Nb2Se5 (P2/m) by GGA-PBEsol => density of electronic states g(E) within roughly 0.2 eV on either side of the Fermi level 0.638 states/eV per atom
intermetallic RuIrCo (P3m1, No. 156), [11-20] axis strained uniaxially by +2% by GGA-PBEsol => ⟨ε⊥⟩ -0.460 %
AlB5P6 (Amm2, No. 38), P = 0.5 GPa by GFN1-xTB (tight binding) => density of electronic states g(E) within roughly 0.4 eV on either side of the Fermi level 0.098 states/eV per atom
MoSeTe (P-3m1, No. 164) by rev-vdW-DF2 => mass density 7.323 g/cc, mean nearest-neighbour distance 2.611 angstrom
ordered In0.5Al0.5Se0.5Te0.5 (P3m1, No. 156) by LDA => theoretical band gap 0.25 eV
C7Ge (P-43m, No. 215), -1% equibiaxial strain in (001) by GGA-PBE => volume per atom 7.1 Å³ per atom
BaSrW2O8 (I-4), +2.25% biaxial strain in the (001) plane, other dimensions held by LDA => strain energy per atom 8.790 meV atom⁻¹, mean in-plane normal stress in the tension-positive convention 3.921 GPa
CaIn2O8Si2 (P-3c1, No. 165) by vdW-DF-cx => theoretical band gap 2.68 eV
YPd2Si2 (yttrium palladium silicide) (I4/mmm, No. 139) by GGA-PBE => density of electronic states g(E) within roughly 0.2 eV on either side of the Fermi level 0.499 states/eV per atom
rock-salt SeY, +2.4% equibiaxial strain in (001) by r²SCAN => lowest optical phonon frequency at Γ (imaginary shown as negative) 176.9 cm^-1
hcp Ir, -1% equibiaxial strain in (0001) by GGA-PBE (remark: without LO-TO splitting) => highest-frequency Γ mode without LO–TO splitting 191 cm^-1
NbMnP (niobium manganese phosphide) (Pnma, No. 62), [010] axis strained uniaxially by -3% by GGA-PBEsol => density of electronic states g(E) within roughly 0.4 eV on either side of the Fermi level 0.769 states/eV per atom, electron spin polarization in an energy window around EF -40.19 %, highest spin moment of any atom 1.269 μB [observed: unstrained NbMnP (orthorhombic Pnma): ordered moment 1.2 μB (for Mn, earlier magnetic structure determination)]
LaPd2Al3 (P6/mmm) by GGA-PBE => formation energy per atom -0.84 eV/atom
intermetallic MoNi2Al (Fm-3m, No. 225) by LDA => formation energy per atom -0.22 eV/atom
AlIn5As6 (aluminum indium arsenide) (Cm, No. 8), [010] axis strained uniaxially by -2% by PET-OMAD-S (machine-learned potential) => strain energy per atom 2.536 meV atom⁻¹, uniaxial tensile stress (negative in compression) -1.475 GPa
ordered PbHf0.5Ti0.5S3 (Pmm2, No. 25) by r²SCAN (remark: doubtful) => average electron effective mass 0.76 mₑ
cuprite (Cu2O), +2.4% equibiaxial strain in (001) by GGA-PBEsol => lowest optical phonon frequency at Γ (imaginary shown as negative) 60.43 cm^-1
NbVO4 (niobium vanadium oxide) (P2/m, No. 10) by HSE (remark: not the ground state) => highest spin moment of any atom 1.508 μB
OSZn2 (Cm, No. 8), shear strain of +4.5% between the [001] and [100] directions by WC => hole effective mass (harmonic mean over directions) 0.452 mₑ
hcp Ag (P63/mmc), +0.5% uniaxial strain along [0001] by PET-OMAD-S (machine-learned potential) (remark: without LO-TO splitting) => highest-frequency Γ mode without LO–TO splitting 170 cm^-1
ordered Hf0.5Zr0.5Se2, sheet, biaxially strained in plane by +0.8% by r²SCAN => electron affinity (EA) 5.06 eV
ordered Sc0.25Ga0.5Al0.25N (Pm, No. 6) by PET-OMAD-S (machine-learned potential) => Voigt–Reuss–Hill shear modulus 76.91 GPa, Hill-averaged Young's modulus 200.7 GPa
Rb2AgI3 (rubidium silver iodide) (P-3m1, No. 164) by TPSS (remark: doubtful) => hole effective mass (harmonic mean over directions) 2.030 mₑ
ScRuGe (scandium ruthenium germanide) (P-62m, No. 189), -1.2% equibiaxial strain in (0001) by r²SCAN => lattice parameter a 6.879 angstrom, unit-cell parameter c 3.512 angstrom, mass density 7.569 g/cc, mean nearest-neighbour distance 2.589 angstrom, shortest Sc nearest-neighbour distance 2.735 angstrom, longest Sc–X distance (X = first-shell neighbor) 2.990 angstrom [observed: unstrained ScRuGe (P-62m): a = 6.948 Å (Guinier powder X-ray diffraction)]